Computed values

rhombohedral GaAlSe3 [R32, rhombohedral] was studied in rMGGAC, where its calculated Eg^dir equals 1.812 eV.
Within DD-RSH-CAM, rhombohedral ZnIn2GeO6 [R-3, rhombohedral] (lattice fixed to that of ZnIn2SiO6) is found to have a calculated Eg^dir of 4.736 eV.
rhombohedral TaS2H [R3m, rhombohedral] was studied in GW (G0W0 from HSE06), where its calculated Eg^dir equals 3.354 eV.
zinc-blende aluminum monophosphide [F-43m, cubic] (under uniaxial strain of +2.4% in the [111] direction) was studied in hybrid DFT (HSE06), where its calculated Eg^dir equals 3.872 eV. Experiment gives unstrained AlP (F-43m) a smallest direct gap of 3.6 eV (298 K, at zone centre).
Within DD-RSH-CAM, K2AuCuS2 [C2/m] is found to have a calculated Eg^dir of 3.565 eV.
Within hybrid DFT (HSE06), SnPb4SeTe4 [C2/m] (-1% uniaxial strain along [001]) is found to have a calculated Eg^dir of 0.793 eV, an elastic strain energy of 0.466 meV atom⁻¹ and a σ_uniaxial (tensile > 0) of -0.440 GPa.
Within DFT (r2SCAN), rhombohedral Ca3GeN3 [R-3, rhombohedral] is found to have a calculated Eg^dir of 1.161 eV.
tetragonal GaAl3P2Sb2 [P-4m2, tetragonal] (under uniaxial strain of +1% in the [001] direction) was studied in DSH, where its calculated Eg^dir equals 1.587 eV.
Within LDA+U, tetragonal lanthanum copper oxytelluride [P4/nmm, tetragonal] (lattice fixed to that of AcCuOTe) is found to have a calculated Eg^dir of 1.364 eV. Experimentally, unstrained LaCuOTe (P4/nmm) has a band gap of 2.31 eV (293 K, optical absorption edge).
Within TPSSh, KNbO3 [P4mm] is found to have a calculated Eg^dir of 3.329 eV.
Within hybrid DFT (HSE06), trigonal Ga3Al2BP6 [P3m1, trigonal] is found to have a calculated Eg^dir of 1.502 eV.
GeSiC2 [R3m] was studied in hybrid DFT (HSE06), where its calculated Eg^dir equals 3.672 eV.
rhombohedral K2AuF [R-3m, rhombohedral] (lattice fixed to that of Rb2AuF) was studied in hybrid DFT (HSE06), where its calculated Eg^dir equals 3.080 eV.
Within DD-r2SCANH, KHI2 [I4/mcm] is found to have a calculated Eg^dir of 6.047 eV.
Within HISS, trigonal Cd2Zn2STe3 [P3m1, trigonal] is found to have a calculated Eg^dir of 1.218 eV.
KNaZn2As2 [P-3m1] was studied in hybrid DFT (HSE06), where its calculated Eg^dir equals 1.280 eV and its mh* (harmonic average over directions) equals 0.170 m_e.
monoclinic Ba2CdCaSe4 [P2/m, monoclinic] was studied in DFT (PBEsol), where its calculated Eg^dir equals 1.364 eV.
wurtzite ZnS [P63mc] (-4.5% uniaxial strain along [1-100], other dimensions held) was studied in hybrid DFT (HSE06), where its calculated Eg^dir equals 3.476 eV. Experiment gives unstrained ZnS (2H, P63mc) a band gap of 3.91 eV (2 K, gap at Gamma).
Within rVV10, trigonal AgSnGaF6 [P3, trigonal] is found to have a calculated Eg^dir of 3.483 eV.
tetragonal Sc3InN4 [I4/mmm, tetragonal] (+2% uniaxial deformation along [001], cell otherwise fixed) was studied in DFT (PBEsol), where its calculated Eg^dir equals 0.654 eV.
Within HSEsol, tetragonal CdHg2SeTe2 [I-4m2, tetragonal] is found to have a calculated Eg^dir of 0.205 eV.
Within HSE06+D3(BJ), trigonal boron monoselenide [P-3m1, trigonal] is found to have a calculated Eg^dir of 3.998 eV.
Within hybrid DFT (HSE06), beta-hafnium molybdate is found to have a calculated Eg^dir of 4.557 eV.
Within hybrid DFT (HSE06), tetragonal OsGa3 [P42/mnm, tetragonal] is found to have a calculated Eg^dir of 1.514 eV.